Calculated properties

Formula & Space group & System & Functional & Atomic volume [Å³/atom] & experimental value \\
\hline
Cu2Se & Pn-3m & at 1.5 GPa & DFT-r2SCAN & 23 & Cu2Se (F-43m) at ambient pressure: volume 16.60 Å³/atom (diffraction) \\
monoclinic Hf1 O8 Si1 Sn2 & Pm, No. 6 & - & DFT-PBEsol & 11 & - \\